Calculated properties

* Ti2Se3 in R-3m, -1% uniaxial strain along [11-20]: BEEF-vdW average volume per atom 21.7 Å3/atom
* simple cubic arsenic: DFT (LDA) average volume per atom 20.1 Å3/atom [experimental value: As (R-3m): volume = 21.53 Å³/atom (diffraction)]
* BeZn5Te6 in P3m1: DFT (r2SCAN) average volume per atom 27.6 Å3/atom
* InAuMg2S4 in I-42m, #121, under biaxial strain of +1% in the (001) plane: PET-MAD-S 1.6 (machine-learned potential) average volume per atom 23.5 Å3/atom
* Ni11Hf9 in I4/m, #87, at 2 GPa: DFT (r2SCAN) average volume per atom 15.2 Å3/atom
* BiIn2Sb in P2_1/m, #11, under biaxial strain of +1.5% in the (100) plane: DFT (r2SCAN) (remark: doubtful: it relaxed to a cell whose proportions differ from the given one's by over 8%) average volume per atom 30.9 Å3/atom
* Ru3Cr in Pm-3m, #221: LAK average volume per atom 13.6 Å3/atom
* VCdO3 in I4/mcm, #140: DFT (r2SCAN) average volume per atom 10.6 Å3/atom [experimental value: VCdO3 (Pnma): volume = 13.39 Å³/atom (diffraction)]
* 1T-silicon ditelluride, ε_[1-100] = +2.4%, uniaxial: r2SCAN+D4 average volume per atom 28.3 Å3/atom
* CSi7 in P-4m2, #115, ε_[110] = -3%, uniaxial: DFT (r2SCAN) average volume per atom 17.1 Å3/atom
* ordered Ba0.5Sr0.5AuSBr in P4mm, #99: PET-MAD-S 1.6 (machine-learned potential) average volume per atom 27.5 Å3/atom
* AuLiRb2H6 in I4/mmm, #139, ε_[100] = +1%, uniaxial: hybrid DFT (HSE06) average volume per atom 16.6 Å3/atom